Calculated properties

Ti2CoGa3 (space group P63/mmc) / r2SCAN meta-GGA / average volume per atom 14 Å^3/atom
Ni8Te (space group I4/mmm) / DFT (PBEsol) / average volume per atom 11 Å^3/atom
TiNiAl2 (space group P4/mmm) / MACE-MPA-0 (machine-learned potential) / average volume per atom 14 Å^3/atom
Fe (space group Fm-3m) / r2SCAN meta-GGA (remark: doubtful) / average volume per atom 10 Å^3/atom [expt.: volume 11.58 Å³/atom (diffraction)]
Hf2Pt3 (space group Fmmm) / MACE-MPA-0 (machine-learned potential) / average volume per atom 18 Å^3/atom
Y3PtAl3Si2 (space group P-62m) / PET-OMAD-S (machine-learned potential) / average volume per atom 19 Å^3/atom
YLuAu6 (space group Pmm2) / optPBE-vdW / average volume per atom 20 Å^3/atom
Ni3Ag5 (space group Cmmm) / DFT (PBEsol) / average volume per atom 14 Å^3/atom
ScFeO3 (space group Pnma) / r2SCAN meta-GGA / average volume per atom 10 Å^3/atom
Mg6AgAl (space group Fmmm) / PET-OMat-S (machine-learned potential) / average volume per atom 21 Å^3/atom
Sc3PdCu2Zn3 (space group P-62m) / SevenNet-0 (machine-learned potential) / average volume per atom 17 Å^3/atom
Sc2In2AlGa2N7 (space group Cm) / PET-MAD-S 1.6+D3(BJ) (machine-learned potential) / average volume per atom 11 Å^3/atom
Sb4Te3 (space group C2/m) / rev-vdW-DF2 / average volume per atom 32 Å^3/atom [expt.: Sb4Te3 (R-3m): volume 31.50 Å³/atom (293 K, diffraction)]
V4Ni3 (space group P6/mmm) / DFT (PBEsol) / average volume per atom 12 Å^3/atom
La2Y3GaSe4 (space group Cm) / DFT (PBEsol) / average volume per atom 25 Å^3/atom
Ti7WO16 (space group P1) / DFT (PBEsol) (remark: doubtful) / average volume per atom 10 Å^3/atom
Ta3W2Mo (space group P4/mmm) / r2SCAN meta-GGA / average volume per atom 17 Å^3/atom
ordered Sr0.5Ca0.5InAlTe4 (space group P422) / r2SCAN meta-GGA / average volume per atom 35 Å^3/atom
ordered In0.5Ga0.5S0.5Se0.5 (space group P3m1) / r2SCAN+D3(BJ)-ATM / average volume per atom 26 Å^3/atom
LaRuFeSi2 (space group I-4m2) / DFT (PBEsol) / average volume per atom 17 Å^3/atom
Cs2HgSnTe4 (space group I-42m) / r2SCAN+D3(BJ) / average volume per atom 39 Å^3/atom
BaMg2Au (space group Cmcm) / DFT (PBEsol) / average volume per atom 27 Å^3/atom
SiGe3S4 (space group Cm) / r2SCAN+D3(BJ) / average volume per atom 23 Å^3/atom
Sr3AlO (space group Pm-3m) / OFR2 / average volume per atom 27 Å^3/atom